{"compound": "ferroelectric LiTaO3", "space_group": "R3c, rhombohedral", "method": "PET-OMat-S+D3(BJ) (machine-learned potential)", "volume [Å³/atom]": 10.5, "observed": "volume 10.57 Å³/atom (293 K, diffraction)"}
{"compound": "Ta2MoWCN", "space_group": "P2/m", "system": "2 + 2 superlattice", "method": "r²SCAN", "volume [Å³/atom]": 13.0}
{"compound": "wurtzite AlN", "space_group": "P63mc", "method": "SevenNet-0+D3(BJ) (machine-learned potential)", "volume [Å³/atom]": 10.4, "observed": "volume 10.43 Å³/atom (diffraction)"}
{"compound": "NaLiAl2S4", "space_group": "P3m1, trigonal", "system": "superlattice, 2/2 stacking", "method": "PBE", "volume [Å³/atom]": 22.0}
{"compound": "BeFeNiSi", "space_group": "F-43m, cubic", "method": "SevenNet-0 (machine-learned potential)", "volume [Å³/atom]": 9.7}
{"compound": "ordered AlAs0.5P0.5", "space_group": "P4/mmm, tetragonal", "system": "superlattice, 1/1 stacking", "method": "PET-OMAD-S (machine-learned potential)", "volume [Å³/atom]": 17.0}
{"compound": "ordered K0.5Na0.5Au", "space_group": "P4/mmm, tetragonal", "method": "MACE-MPA-0 (machine-learned potential)", "volume [Å³/atom]": 27.0}
{"compound": "AlIn2GaN4", "space_group": "Pm, monoclinic", "system": "superlattice, 2/2 stacking", "method": "PET-OMat-S (machine-learned potential)", "volume [Å³/atom]": 13.5}
{"compound": "CaBrCl", "space_group": "P2/m, monoclinic", "system": "superlattice, 1/1 stacking", "method": "r²SCAN", "volume [Å³/atom]": 31.0}
{"compound": "Zn2Cd2S2TeSe", "space_group": "Fmm2, orthorhombic", "system": "superlattice, 1/1 stacking", "method": "Stillinger-Weber (force field)", "volume [Å³/atom]": 25.1}
{"compound": "WMoSe2Te2", "space_group": "P3m1, trigonal", "method": "PET-MAD-S 1.6+D3(BJ) (machine-learned potential)", "volume [Å³/atom]": 22.8}
{"compound": "ordered Cd0.5Hg0.5S", "space_group": "Pca21, orthorhombic", "system": "superlattice, 2/2 stacking", "method": "r²SCAN", "volume [Å³/atom]": 25.8}
{"compound": "NaLiBi2Te4", "space_group": "Pmma", "system": "2 + 2 superlattice", "method": "AM05", "remark": "doubtful: differences from other cells or methods may come from unequal k-meshes, smearings or other settings", "volume [Å³/atom]": 31.2}
{"compound": "AgCuIn2Se2S2", "space_group": "C2, monoclinic", "system": "superlattice, 1/1 stacking", "method": "PBE", "volume [Å³/atom]": 25.2}
{"compound": "Ta2TiCN2", "space_group": "Pm, monoclinic", "method": "PET-OMAD-S (machine-learned potential)", "volume [Å³/atom]": 11.1}
{"compound": "HfZrTi2Si4", "space_group": "P-1", "system": "2 + 2 superlattice", "method": "r²SCAN", "volume [Å³/atom]": 16.1}
{"compound": "Mo2TiVSi4", "space_group": "Pmm2", "method": "PBEsol", "volume [Å³/atom]": 14.1}
{"compound": "Ta2SnSiC4", "space_group": "P3m1, trigonal", "system": "superlattice, 1/1 stacking", "method": "PET-MAD-S 1.6 (machine-learned potential)", "volume [Å³/atom]": 13.7}
{"compound": "CsTlCl3", "space_group": "Fm-3m", "method": "SCAN", "volume [Å³/atom]": 34.3}
{"compound": "LiBiTi2O6", "space_group": "R3, rhombohedral", "method": "r²SCAN", "volume [Å³/atom]": 11.4}
{"compound": "AlAs", "method": "PBE", "volume [Å³/atom]": 23.6, "observed": "volume 22.67 Å³/atom (diffraction)"}
{"compound": "VCo3", "space_group": "I4/mmm, tetragonal", "method": "PBEsol", "volume [Å³/atom]": 10.6, "observed": "VCo3 (P6/mmm): volume 11.21 Å³/atom (diffraction)"}
{"compound": "HfTiTaNbN4", "space_group": "P2, monoclinic", "system": "superlattice, 2/2 stacking", "method": "SevenNet-0 (machine-learned potential)", "volume [Å³/atom]": 10.8}
{"compound": "Hf3Zr3AlSn", "space_group": "R3, rhombohedral", "system": "superlattice, 1/1 stacking", "method": "r²SCAN", "volume [Å³/atom]": 21.4}